Simulation summary

Within GGA-PBE, SrHg₂Si₂ (space group Imm2, No. 44) (+2.4% biaxial strain in the (001) plane) is found to have a longest distance from Si to its first shell of neighbours of 2.814 Å and a strain normal to the (001) plane of -1.515 %.
Pt₂IrNiSi₄ (space group Pm, No. 6) was studied in GGA-PBE, where its density equals 10.86 g/cm³, its mean distance to the nearest neighbour equals 2.395 Å, its lattice constant a equals 5.449 Å, its lattice constant b equals 3.527 Å, its lattice constant c equals 5.996 Å and its β of the conventional cell equals 90.11 °.
Within r²SCAN+rVV10, GaBNP (space group P3m1, No. 156) (at 4 GPa) is found to have a volume of 12.3 Å³/atom.
Within PET-OMat-S (machine-learned potential), Fe₂CoNi (space group P2/m, No. 10) (+2% uniaxial strain along [010]) is found to have an energy relative to the unstrained cell of 2.306 meV/atom and a uniaxial stress, positive in tension of 3.376 GPa.
La2YAl3O9 (space group P-3m1) (+0.8% uniaxial strain along [11-20]) was studied in GGA-PBE, where its hole mass (harmonic mean over directions) equals 0.865 m_e, its energy relative to the unstrained cell equals 0.708 meV/atom and its uniaxial stress, positive in tension equals 2.593 GPa.
Within r²SCAN, Sc₂Cd₃SnO₈ (space group Cm, No. 8) (+2% uniaxial strain along [001]) is found to have a lattice constant a of 18.30 Å, a lattice constant b of 3.340 Å, a lattice constant c of 6.506 Å, a density of 5.694 g/cm³, a mean distance to the nearest neighbour of 2.085 Å and a shortest distance from O to its first shell of neighbours of 1.984 Å.
Within PET-OMat-S (machine-learned potential), MnCo₂Ni (space group Pmma, No. 51) is found to have a bulk modulus of 95 GPa.
Within MACE-MPA-0 (machine-learned potential), Hg₄SSe₃ (space group Cm, No. 8) (remark: without LO-TO splitting) is found to have a highest zone-center phonon of 215 cm-1.
LaLuAl₂O₆ (space group P4/mmm, No. 123) was studied in LDA, where its elastic constant C33 equals 408.0 GPa and its elastic constant C44 equals 157.1 GPa.
Within MACE-MPA-0 (machine-learned potential), WMo₄C₅ (space group Amm2, No. 38) (-0.8% biaxial strain in the (001) plane) is found to have a volume of 10.2 Å³/atom.
Within RPBE, sodium (Na) (space group P6₃/mmc, No. 194) is found to have a density of states within about 0.2 eV of the Fermi level of 0.471 states/eV per atom, a mean Fermi velocity of 10.52 10⁵ m/s, a Drude plasma energy (mean over directions) of 5.978 eV, a Drude plasma energy (in the basal plane) of 5.978 eV, a Drude plasma energy (along c) of 5.978 eV and a resistivity times mean free path, ρλ (mean over directions) of 14.10 10⁻¹⁶ Ω m². In experiments on Na (Im-3m), the plasma energy is 5.7 eV (by fitting optical data) and the plasma energy is 5.7 eV (Drude fit to optical data). In experiments on Na (bcc, Im-3m), the plasma energy is 5.71 eV (optical).
K₂MgCrF₆ (space group I4/mmm, No. 139) (at 2.5 GPa) was studied in r²SCAN, where its largest spin moment on one atom equals 3.720 μB.
VSi (space group Amm2) was studied in GGA-PBE, where its longest distance from Si to its first shell of neighbours equals 2.990 Å.
GaBN₂ (space group P3m1, No. 156) was studied in LDA, where its hole mass (harmonic mean over directions) equals 0.694 m_e.
hieratite (potassium hexafluorosilicate) (-1.6% uniaxial strain along [001]) was studied in PBE+D3, where its energy relative to the unstrained cell equals 0.563 meV/atom and its uniaxial stress, positive in tension equals -0.373 GPa.
Within PBE+D3(BJ), InGa3Se2S2 (space group P3m1) (+3% biaxial strain in the (0001) plane) is found to have a lattice constant a of 3.868 Å, a lattice constant c of 15.61 Å, a density of 4.483 g/cm³, a mean distance to the nearest neighbour of 2.488 Å, a shortest distance from Ga to its first shell of neighbours of 2.430 Å and a longest distance from Ga to its first shell of neighbours of 2.622 Å.
Within LDA, body-centered cubic molybdenum is found to have a volume of 15.1 Å³/atom. Measurements on it find a volume of 15.57 Å³/atom (diffraction).
zinc tetraphosphide (ZnP₄) (space group P4₁2₁2, No. 92) (+2.4% uniaxial strain along [100], other dimensions held) was studied in GGA-PBEsol (remark: doubtful), where its electron effective mass equals 0.55 m_e.
Sn₃GeTe₄ (space group Pm3̄m, No. 221) was studied in GGA-PBE, where its volume equals 31.6 Å³/atom.
Within GGA-PBEsol, PtPdNi₂Ge₄ (space group Pm, No. 6) (-1% biaxial strain in the (001) plane) is found to have a longest distance from Ni to its first shell of neighbours of 2.471 Å and a strain normal to the (001) plane of 1.120 %.
Within r²SCAN, Al₅BN₃P₃ (space group Cm, No. 8) (at 12 GPa) is found to have a density of states within about 0.4 eV of the Fermi level of 0.133 states/eV per atom.
vacancy-ordered double perovskite cesium hexachlorostannate (space group Fm3̄m, No. 225) (-3% biaxial strain in the (001) plane) was studied in CHGNet 0.3.0 (machine-learned potential), where its energy relative to the unstrained cell equals 2.204 meV/atom and its mean in-plane stress, positive in tension equals -0.382 GPa.
Within GGA-PBEsol, GeSi₃O₈ (space group C2/m, No. 12) (+2.4% biaxial strain in the (001) plane) (remark: doubtful) is found to have an energy relative to the unstrained cell of 15.02 meV/atom.
Within GGA-PBEsol, Na₆SbBi (space group P6̄m2, No. 187) (on the lattice of Na6AsBi) is found to have a computed band gap of 0.19 eV.
MoCo2Al (space group P4/mmm) was studied in r²SCAN (remark: doubtful: it relaxed to a cell whose proportions differ from the given one's by over 8%), where its volume equals 12.7 Å³/atom.
Within GGA-PBEsol, PbGe (space group I4̄m2, No. 119) (on the lattice of SnGe) is found to have a mean distance to the nearest neighbour of 2.823 Å and a mean distance from the Pb site to its 6 nearest neighbours of 2.903 Å.
Within GGA-PBE, C₅Si₇ (space group P3m1, No. 156) is found to have a density of states within about 0.4 eV of the Fermi level of 0.253 states/eV per atom.
Within PBE+U, AgCoF₄ (space group P2₁3, No. 198) is found to have a lattice constant a of 7.231 Å.
Within PBE+D3, a sheet of CdI2 (-0.8% biaxial strain in its plane) is found to have an electron affinity of 3.85 eV.
Within r²SCAN+rVV10, 1T-ferrous chloride (space group P3̄m1, No. 164) (started as C2/m) is found to have a magnetic moment of 1.33 μB/atom. When FeCl2 (R-3m) is measured, the saturation moment per atom is 1.467 μB (single crystal, in a saturating field, 4.2 K, saturation magnetisation above the metamagnetic transition).
TiNiGeV (space group Pmn2₁, No. 31) was studied in r²SCAN, where its density equals 6.986 g/cm³, its mean distance to the nearest neighbour equals 2.495 Å, its lattice constant a equals 4.149 Å, its lattice constant b equals 5.153 Å, its lattice constant c equals 5.117 Å and its mean distance from the V site to its 9 nearest neighbours equals 2.589 Å.
tungsten disulfide (WS₂) (space group P3̄m1, No. 164) (at 3 GPa) was studied in rev-vdW-DF2, where its computed band gap equals 0.00 eV. As measured, WS2 (2H, P63/mmc) at ambient pressure has a band gap of 1.35 eV (single crystal, 300 K, indirect, optical absorption).